Calculated properties

When a free-standing 2D crystal of MgTe (magnesium telluride) [R-3m] (2L) is calculated with DFT-LDA, the ionization energy is 5.9 eV. We ran hybrid DFT (HSE06) on the (110) surface of RbK2P [Fm-3m] (16.8 Å film) and found that its ionization energy is 2.6 eV. When the (10-11) RaAs2O6 surface [P-31m] (slab thickness = 10.4 Å) is calculated with hybrid DFT (HSE06), the ionization energy is 7.7 eV. We ran DFT (PBEsol) on a (0 1 0) slab of SrCO3 (strontium carbonate) [P21/m] (slab thickness = 5.1 Å) and found that its ionization energy is 6.3 eV. When the (0 1 0) AlBN2 surface [Pc] (slab thickness = 16.9 Å) is calculated with DFT-LDA, the ionization energy is 5.3 eV. We ran DFT-LDA on the (11-20) Cd2HgSSe2 surface [P3m1] (slab thickness = 4.3 Å) and found that its ionization energy is 5.7 eV. When the (0 1 0) MgCd5Te6 surface [Cm] (slab thickness = 13.7 Å) is calculated with DFT (r2SCAN), the ionization energy is 5.7 eV. When the (0 1 0) Na2TlAs surface [P21/m] (slab thickness = 6.8 Å) is calculated with optPBE-vdW, the ionization energy is 3.8 eV. We ran HISS on the (11-20) ordered KPbAs0.5Sb0.5 surface [P3m1] (slab thickness = 6.6 Å) and found that its ionization energy is 3.8 eV. We ran HISS on the (1 1 0) BaGeP2 surface [I-42d] (slab thickness = 15.2 Å) and found that its ionization energy is 4.4 eV. We ran rVV10 on a sheet of AlCl3 [R-3] (1 layer) and found that its ionization energy is 8.0 eV. When the (0001) hexagonal potassium bismuthide surface [P63/mmc] (slab thickness = 16.3 Å) is calculated with DFT-LDA, the ionization energy is 1.8 eV. We ran hybrid DFT (HSE06) on the (0 1 0) BaGaSnSb3 surface [P21/m] (slab thickness = 4.5 Å) (remark: doubtful: this k-mesh is coarse for a metal) and found that its ionization energy is 4.0 eV. In the lab, CeO2 (Fm-3m) shows an ionisation energy of 7.7 eV (film, (111) face, photoelectron spectroscopy). When a (1 1 1) slab of ceria (CeO2) [Fm-3m] (slab thickness = 6.2 Å) is calculated with DFT (PBEsol), the ionization energy is 6.3 eV. When the (100) surface of K4OBr2 [I4/mmm] (10.2 Å film) is calculated with DFT (PBEsol), the ionization energy is 2.7 eV. When the (0 0 1) ordered Ge0.25Si0.75 surface [Pmmn] (slab thickness 21.9 Å, H-passivated) is calculated with hybrid DFT (HSE06), the ionization energy is 5.0 eV. We ran DFT-LDA on the (0 0 1) scheelite-type calcium molybdate surface (slab thickness = 11.3 Å) and found that its ionization energy is 7.7 eV. We ran hybrid DFT (HSE06) on the (1 1 0) CdHg2Te3 surface [F222] (slab thickness = 6.0 Å) and found that its ionization energy is 5.6 eV. We ran DFT (r2SCAN) on the (1 0 0) stannite copper cadmium germanium sulfide surface (slab thickness = 10.9 Å) and found that its ionization energy is 6.0 eV. We ran HISS on the (001) surface of SrCuInS3 [P21/m] (8.1 Å film) and found that its ionization energy is 5.8 eV. When the (101) surface of CsHS [I4/m] (6.0 Å film) is calculated with hybrid DFT (HSE06), the ionization energy is 5.1 eV. We ran DFT (r2SCAN) on a (0 0 1) slab of CaV2O6 (calcium metavanadate) [C2/c] (slab thickness = 11.1 Å) and found that its ionization energy is 7.1 eV. We ran DFT (r2SCAN) on the (11-20) ordered Rb0.5K0.5AgTe surface [P-3m1] (slab thickness = 7.1 Å) and found that its ionization energy is 4.6 eV. We ran MS-PBEl on the (1 0 0) Cs2MgCl4 surface [I4/mmm] (slab thickness = 10.1 Å) and found that its ionization energy is 5.6 eV. When the (0 1 0) Al3PAs2 surface [Cmc21] (slab thickness = 10.3 Å) is calculated with hybrid DFT (HSE06), the ionization energy is 5.9 eV. Measurements on SnS (Pnma) find an ionisation energy of 4.71 eV (single crystal, 300 K, XPS). When the (001) surface of SnS [P212121] (19.4 Å film) is calculated with DFT (PBEsol) (remark: doubtful: the cells may differ in a second way, such as a distortion that only some of them made, so their differences needn't come from the stated change), the ionization energy is 4.4 eV. We ran DFT (r2SCAN) on the (010) surface of Cd3Se2Te [Imm2] (13.2 Å film) and found that its ionization energy is 5.6 eV. We ran DFT (PBEsol) on a free-standing 2D crystal of CuI (copper(I) iodide) and found that its ionization energy is 4.7 eV. We ran DFT (r2SCAN) on a sheet of Pt3S2Te2Se2 and found that its ionization energy is 5.3 eV. When the (100) surface of Rb5Cl4I [I4/mmm] (9.6 Å film) is calculated with SG4, the ionization energy is 4.6 eV. When the (0 1 0) ordered In0.5Ga0.5P0.5Sb0.5 surface [Cm] (slab thickness = 10.6 Å) is calculated with DFT (PBEsol), the ionization energy is 4.9 eV. When the (1 0 0) Cu2GeSe2Te surface [Imm2] (slab thickness = 8.1 Å) is calculated with DFT (r2SCAN), the ionization energy is 5.0 eV.